{"compound": "Sb3GaSe4Te2", "system": "neutral antimony-on-tellurium antisite (site 2 of 2) in a sheet, 20-atom supercell, referenced to the pure elements", "method": "r2SCAN", "energy of formation [eV]": 1.16}
{"compound": "NiCuAl2", "space_group": "P4/mmm", "system": "Pt substituting for Ni, 25% Pt", "method": "AM05", "density of electronic states g(E) within roughly 0.4 eV on either side of the Fermi level [states/eV per atom]": 0.255}
{"compound": "ordered Sn0.5Ge0.5Se", "space_group": "Pmc2_1, orthorhombic", "system": "freestanding sheet, layer count 1", "method": "HSE06@PBE", "calculated lowest direct band-gap energy E_dir [eV]": 1.701}
{"compound": "TiW2", "space_group": "P-3m1, trigonal", "system": "(11-20) slab, thickness t = 11.1 Å", "method": "MACE-MPA-0 (machine-learned potential)", "surface formation energy [J/m^2]": 2.77}
{"compound": "ZrPdSn", "space_group": "F-43m", "system": "neutral Pd interstitial, 24-atom cell, from the pure elements", "method": "MACE-MPA-0+D3(BJ) (machine-learned potential)", "energy of formation [eV]": -0.30}
{"compound": "ZnSnO3", "space_group": "C2/m, monoclinic", "system": "(100) slab, thickness t = 19.0 Å", "method": "HSE06@PBE", "electron affinity χ [eV]": 5.32}
{"compound": "TiNiAl4", "space_group": "Amm2, orthorhombic", "system": "(010) slab, thickness t = 7.8 Å", "method": "MEAM (force field)", "surface formation energy [J/m^2]": 1.43}
{"compound": "B3N2As", "space_group": "Imm2, orthorhombic", "system": "(100) slab, thickness t = 7.1 Å", "method": "MACE-MPA-0 (machine-learned potential)", "surface formation energy [J/m^2]": 0.08}
{"compound": "rock-salt SnSe", "space_group": "Fm-3m", "system": "(001) surface, 9.0 Å film", "method": "BLYP", "ionization potential [eV]": 3.91, "experimental value": "SnSe (orthorhombic (GeS-type, Pnma)): ionisation energy 4.92 eV ((100) face, XPS secondary cut-off)"}
{"compound": "HfOs", "space_group": "R-3m, rhombohedral", "system": "niobium substituting for hafnium, (111)-oriented, in-plane biaxial strain of +2%, 1 of 16 sites doped", "method": "PBE", "substitution energy E_sub [eV]": 1.15}
{"compound": "RbZn4As3", "space_group": "P4/mmm, tetragonal", "system": "neutral arsenic interstitial, 32-atom supercell, referenced to the pure elements", "method": "r2SCAN+SOC", "remark": "doubtful: it includes the strain energy of another functional's geometry", "energy of formation [eV]": 1.88}
{"compound": "ordered WS0.5Se1.5", "space_group": "C2/m, monoclinic", "method": "PBE+D3(BJ)", "calculated band gap E_g [eV]": 0.82}